Simulation summary

intermetallic Y10FeIn3 (#194) | PBE | average volume per atom: 28.4 Å³ per atom
GaInPSb (#156), shear strain of +4.5% between the [1-100] and [11-20] directions | PBEsol | DOS near E_F (about ±0.2 eV): 0.185 states/eV per atom | average electron speed at the Fermi level: 3.568 10⁵ m/s | strain energy: 3.031 meV/atom | shear stress component: 0.818 GPa
gallium aluminum phosphide (GaAl5P6) (#8) | PBEsol | minimum first-shell distance around Al: 2.365 Å | distance from aluminum to the furthest atom in its first coordination sphere: 2.371 Å
silver bismuth sulfide (AgBiS2) (#166) | PBE+D3 | calculated E_gap: 0.51 eV [experiment: AgBiS2 (phase not stated): band gap 0.9 eV (reflectivity)]
niobium molybdenum nitride (NbMoN2) (#164), under biaxial strain of -1.5% in the (0001) plane | PBEsol | lattice strain perpendicular to the (0001) planes: 1.099 %
In4AsSb3 (Cm) | PBEsol | avg. NN distance at the As site (4 neighbors): 2.677 Å
Sc6GaC2Bi (#123), +2% strain applied along the [001] axis | PBEsol | DOS near E_F (about ±0.2 eV): 0.513 states/eV per atom | strain energy: 4.665 meV/atom | uniaxial stress (+ tensile, − compressive): 4.155 GPa
Si-I, at a pressure of 1.5 GPa | LDA | Poisson's ratio (Voigt–Reuss–Hill average): 0.244 | polycrystalline longitudinal elastic wave velocity v_l: 8.848 km/s | aggregate shear-wave velocity V_S: 5.147 km/s | Debye temperature from elastic constants: 632.0 K [experiment: Si (Fd-3m) at ambient pressure: Debye temperature 640 K; Si (cubic, Fd-3m) at ambient pressure: Poisson's ratio 0.28, longitudinal speed of sound 9 km/s; Si (diamond, Fd-3m) at ambient pressure: transverse speed of sound 5845 m/s (298 K)]
θ-Ga2Cu, under biaxial strain of +3% in the (001) plane | r2SCAN | average volume per atom: 15.8 Å³ per atom [experiment: unstrained Ga2Cu (P4/mmm): volume 15.59 Å³/atom (diffraction)]
MoWSe2Te2, 2D slab | RPBE | calculated E_gap: 0.00 eV
Bi2Mg4BrCl (#10) | PBE (remark: doubtful: the cells may differ in a second way, such as a distortion that only some of them made, so their differences needn't come from the stated change) | ΔE_f: -0.69 eV/atom
chalcopyrite GaCuSe2, under biaxial strain of +2.4% in the (001) plane | r2SCAN | calculated lowest direct bandgap: 0.461 eV [experiment: unstrained GaCuSe2 (I-42d): band gap 1.63 eV]